DFT results

rhombohedral ordered ZnS0.8Te0.2 (R3m), at 3 GPa | HSE | calculated direct gap Eg,dir 1.230 eV
rhombohedral ordered Mg0.25Zn0.75O (R-3m), at 2 GPa | r²SCAN | calculated direct gap Eg,dir 2.333 eV [expt.: Mg0.25Zn0.75O (alloy, wurtzite, P63mc): band gap = 3.8 eV (film, 300 K, optical absorption)]
orthorhombic ZrSi3C4 (Amm2) | GLLB-SC | calculated direct gap Eg,dir 2.572 eV
Mg2BeTe3 (Cc) | HSE | calculated direct gap Eg,dir 3.350 eV
monoclinic La3Tl3S3TeSe2 (Cm), +5.4% shear, axes [100] and [010] | r²SCAN+rVV10 | calculated direct gap Eg,dir 2.018 eV
tetragonal ordered Mg0.5Zn0.5BeS2 (P-42m), +2% equibiaxial strain in (001) | GW (G0W0@HSE06) | calculated direct gap Eg,dir 4.956 eV
tetragonal ordered ZnSn0.5Ge0.5P2 (I-4) | r²SCAN | calculated direct gap Eg,dir 1.546 eV
AlHCl (I4/mmm), on the lattice of InHCl | HSE | calculated direct gap Eg,dir 3.295 eV
monoclinic AgGaSeTe (Cc), at 6 GPa | r²SCAN+D3(BJ) | calculated direct gap Eg,dir 1.079 eV
tetragonal RbCsMgCl4 (I4mm) | DD-r²SCANH | calculated direct gap Eg,dir 8.574 eV
monoclinic LaAuSe2 (C2/m) | rMS-RPBEl | calculated direct gap Eg,dir 1.589 eV
rhombohedral Sb2Se2Te (R3m), +1% uniaxial deformation along [0001], cell otherwise fixed | r²SCAN0 (remark: doubtful: the step to a band edge, which was taken from another method's bands, may not hold here) | calculated direct gap Eg,dir 0.947 eV
YAl2CNO (R-3m) | evGW@r²SCAN | calculated direct gap Eg,dir 2.146 eV
orthorhombic In3BAl2Sb6 (Pmm2) | HISS | calculated direct gap Eg,dir 0.711 eV | hole conductivity effective mass (directional harmonic mean) 0.120 m0
trigonal ZrPtS3Te (P3m1), -1% equibiaxial strain in (0001) | HSEsol+SOC | calculated direct gap Eg,dir 1.076 eV
trigonal CdZn2S3 (P3m1), at 1.5 GPa | HSE | calculated direct gap Eg,dir 2.633 eV
orthorhombic Rb2PtSe2 (Immm) | HSE | calculated direct gap Eg,dir 2.661 eV
VRhSn (F-43m), on the lattice of TaRhSn | HSE | calculated direct gap Eg,dir 1.573 eV
rhombohedral ZrTi2Se6 (R-3), +1.5% equibiaxial strain in (0001) | HSE12s | calculated direct gap Eg,dir 1.123 eV
trigonal LuInGa2N4 (P3m1), same cell size and shape as ScInGa2N4 | mBEEF | calculated direct gap Eg,dir 1.413 eV
tetragonal Ba2LaNbO6 (I4/m), [100] axis strained uniaxially by -0.8% | revM11 | calculated direct gap Eg,dir 10.33 eV
trigonal ordered YTlS0.5Se1.5 (P3m1) | MS2 | calculated direct gap Eg,dir 2.551 eV
BaSrAl2Ga2O8 (P-3), -0.5% biaxial strain in the (0001) plane | HSE | calculated direct gap Eg,dir 5.438 eV
Sr3Sc2O5Te (P4/mmm) | GW (G0W0@HSE06) | calculated direct gap Eg,dir 4.218 eV | 50th-percentile optical transition energy 8.281 eV
orthorhombic K3Na6As2P (Immm), +3% equibiaxial strain in (010) | HSE03 | calculated direct gap Eg,dir 0.934 eV | E_strain 5.583 meV/atom | direction-averaged in-plane stress σip (positive for tension) 1.167 GPa
trigonal LuInAl2O6 (P-3m1) | HSE | calculated direct gap Eg,dir 4.679 eV
tetragonal Fr2RhF5 (P4/mmm), -3% equibiaxial strain in (001) | r²SCAN+D3(BJ) | calculated direct gap Eg,dir 0.696 eV
Sb2S3 (P21/c), +0.8% biaxial strain in the (010) plane | HISS+SOC | calculated direct gap Eg,dir 2.614 eV [expt.: unstrained Sb2S3 (Pnma): smallest direct gap = 1.72 eV (single crystal, direct, optical absorption)]
Ruddlesden-Popper Ba2SnO4 (I4/mmm), [001] axis strained uniaxially by -1% | optB88-vdW | calculated direct gap Eg,dir 3.292 eV
orthorhombic RuGa2 (Fddd), at 9 GPa | HSE03 | calculated direct gap Eg,dir 1.467 eV
triclinic ordered BaTeSe0.5S0.5 (P1), +1.2% equibiaxial strain in (001) | r²SCAN | calculated direct gap Eg,dir 0.935 eV
rhombohedral LiMgTeI (R3m) | HSE | calculated direct gap Eg,dir 3.616 eV